We ran r2SCAN on barium disilicate (space group Pnma) and found that its optical dielectric constant calculated with r2SCAN is 2.61.

We ran r2SCAN on normal spinel Mg2TiO4 (space group Fd-3m) and found that its optical dielectric constant calculated with r2SCAN is 3.56.

When plumbous hydroxide (space group Pna2_1) is calculated with r2SCAN, the optical dielectric constant calculated with r2SCAN is 3.95.

We ran r2SCAN on cubic dimagnesium silicide and found that its optical dielectric constant calculated with r2SCAN is 12.77. As measured, it has an electronic permittivity of 13.3 (300 K, quoted from Madelung's handbook).